When rock-salt potassium iodide (at a pressure of 1 GPa) is calculated with MS2, the V/N is 41.5 A^3/atom. As measured, KI (Fm-3m) at ambient pressure has a volume of 44.09 Å³/atom (diffraction). We ran LDA on Be₂TeSe (P-4m2, no. 115) and found that its V/N is 18.9 A^3/atom. We ran RPBE on rock-salt titanium nitride (Fm-3m, no. 225) (at a pressure of 1.5 GPa) and found that its V/N is 9.7 A^3/atom. In the lab, TiN (Fm-3m) at ambient pressure shows a volume of 9.49 Å³/atom (diffraction). We ran GGA-PBEsol on antifluorite potassium selenide and found that its V/N is 36.4 A^3/atom. Experimentally, it has a volume of 37.69 Å³/atom (diffraction). When MgZnS₂ (P-4m2, no. 115) is calculated with LDA, the V/N is 20.1 A^3/atom. When zinc-blende ZnSe (F-43m, no. 216) is calculated with revPBE+D3(BJ), the V/N is 22.4 A^3/atom. In experiments on it, the volume is 22.55 Å³/atom (diffraction). We ran GGA-PBEsol on WZrTi2N2 (Amm2) and found that its V/N is 12.8 A^3/atom. When Cs₂PdC₂ (P-3m1, no. 164) is calculated with GGA-PBEsol, the V/N is 28.4 A^3/atom. When Cs2PdC2 (P-3m1) is measured, the volume is 29.02 Å³/atom (diffraction).